First-principles data

DFT (r2SCAN) gives NaCdIrH₆ (space group F-43m) (at 2.5 GPa) (remark: without LO-TO splitting) a highest-frequency Γ mode without LO–TO splitting of 2158 cm-1. DFT (r2SCAN) predicts that MgCN₂ (space group R-3m) (remark: without LO-TO splitting) has a highest-frequency Γ mode without LO–TO splitting of 2141 cm-1. DFT (r2SCAN) predicts that In2SnTeO8 (space group Cmmm) (at 2 GPa) (remark: without LO-TO splitting) has a highest-frequency Γ mode without LO–TO splitting of 772 cm-1. hybrid DFT (HSE06) predicts that TiPdCuIn (space group F-43m) (remark: without LO-TO splitting) has a highest-frequency Γ mode without LO–TO splitting of 209 cm-1. DFT (r2SCAN) gives LuScInF₇ (space group Amm2) (remark: without LO-TO splitting) a highest-frequency Γ mode without LO–TO splitting of 531 cm-1. DFT-PBEsol predicts that TiCu₂Ga (space group F-43m) (remark: without LO-TO splitting) has a highest-frequency Γ mode without LO–TO splitting of 280 cm-1. DFT (r2SCAN) gives In₂Si₂S₃O₃ (space group P1) (+1% uniaxial strain along [001]) (remark: without LO-TO splitting) a highest-frequency Γ mode without LO–TO splitting of 874 cm-1. PET-OMat-S (machine-learned potential) predicts that Ga₂AlInAs₃Sb (space group Cm) (remark: without LO-TO splitting) has a highest-frequency Γ mode without LO–TO splitting of 336 cm-1. DFT (r2SCAN) gives MgO₂ (space group Pa-3) (-4.5% biaxial strain in the (001) plane, other dimensions held) (remark: without LO-TO splitting) a highest-frequency Γ mode without LO–TO splitting of 963 cm-1. DFT (r2SCAN) gives CsIO₃ (space group R3m) (remark: without LO-TO splitting) a highest-frequency Γ mode without LO–TO splitting of 772 cm-1. DFT-PBEsol predicts that AgAl₄ (space group R-3m) (on the lattice of CoAl4) (remark: without LO-TO splitting) has a highest-frequency Γ mode without LO–TO splitting of 421 cm-1. PET-OMat-S (machine-learned potential) gives MgNiCuZn (space group F-43m) (at 7.5 GPa) (remark: without LO-TO splitting) a highest-frequency Γ mode without LO–TO splitting of 330 cm-1. hybrid DFT (HSE06) gives Ta₂MoIr (space group P4/mmm) (remark: doubtful: differences from other cells or methods may come from unequal k-meshes, smearings or other settings; without LO-TO splitting) a highest-frequency Γ mode without LO–TO splitting of 249 cm-1. DFT-PBEsol gives GaAl₂N₃ (space group Imm2) (at 10 GPa) (remark: without LO-TO splitting) a highest-frequency Γ mode without LO–TO splitting of 760 cm-1. DFT-PBEsol gives Ti₃Co₂Ag₃ (space group P-62m) (remark: without LO-TO splitting) a highest-frequency Γ mode without LO–TO splitting of 256 cm-1. SevenNet-0+D3(BJ) (machine-learned potential) predicts that RbInSbH (space group P3m1) (remark: without LO-TO splitting) has a highest-frequency Γ mode without LO–TO splitting of 1150 cm-1. SevenNet-l3i5 (machine-learned potential) gives ScAgZn₂ (space group Fm-3m) (remark: without LO-TO splitting) a highest-frequency Γ mode without LO–TO splitting of 183 cm-1. HSE03 predicts that BaNi (space group P63/mmc) (remark: without LO-TO splitting) has a highest-frequency Γ mode without LO–TO splitting of 213 cm-1. DFT-PBEsol predicts that Mg₄CdZnS₆ (space group P2/m) (remark: without LO-TO splitting) has a highest-frequency Γ mode without LO–TO splitting of 372 cm-1. SevenNet-l3i5 (machine-learned potential) gives Mo₂InGaO₈ (space group Imm2) (remark: without LO-TO splitting) a highest-frequency Γ mode without LO–TO splitting of 752 cm-1. DFT (LDA) predicts that MgTl₂Te₄ (space group R-3m) (remark: without LO-TO splitting) has a highest-frequency Γ mode without LO–TO splitting of 233 cm-1. r²SCAN+D3(BJ) gives ZrS₂ (space group R-3m) (remark: without LO-TO splitting) a highest-frequency Γ mode without LO–TO splitting of 353 cm-1. As measured, ZrS2 (P-3m1) has a highest zone-centre phonon of 335 cm⁻¹ (Raman at room temperature). SevenNet-0 (machine-learned potential) gives PbSbO₂F (space group P2₁/m) (remark: without LO-TO splitting) a highest-frequency Γ mode without LO–TO splitting of 571 cm-1. DFT-PBEsol gives Zr2SiN (space group R-3m) (remark: without LO-TO splitting) a highest-frequency Γ mode without LO–TO splitting of 535 cm-1. PET-OMat-S+D3(BJ) (machine-learned potential) gives Zn₆SeSTe₄ (space group I222) (-0.8% biaxial strain in the (010) plane) (remark: without LO-TO splitting) a highest-frequency Γ mode without LO–TO splitting of 277 cm-1. PET-MAD-S 1.6 (machine-learned potential) predicts that InGaAl₂N₃Sb (space group Pm) (remark: without LO-TO splitting) has a highest-frequency Γ mode without LO–TO splitting of 816 cm-1. DFT-PBEsol predicts that RbLi₂YCl₆ (space group R-3) (at 6 GPa) (remark: without LO-TO splitting) has a highest-frequency Γ mode without LO–TO splitting of 381 cm-1. DFT-PBEsol gives B₂CO (space group I-42d) (at 5 GPa) (remark: without LO-TO splitting) a highest-frequency Γ mode without LO–TO splitting of 1228 cm-1. PET-OMat-S (machine-learned potential) predicts that TiRhAg (space group C2/c) (remark: without LO-TO splitting) has a highest-frequency Γ mode without LO–TO splitting of 233 cm-1. DFT-PBEsol gives orthorhombic LaYO₃ (space group Pnma) (+2.4% biaxial strain in the (001) plane) (remark: without LO-TO splitting) a highest-frequency Γ mode without LO–TO splitting of 588 cm-1. MACE-MPA-0 (machine-learned potential) gives PbB₂SiO₆ (space group R-3) (remark: without LO-TO splitting) a highest-frequency Γ mode without LO–TO splitting of 1196 cm-1. DFT-PBEsol gives ZnLaNi₂As₂ (space group P-3m1) (remark: without LO-TO splitting) a highest-frequency Γ mode without LO–TO splitting of 215 cm-1.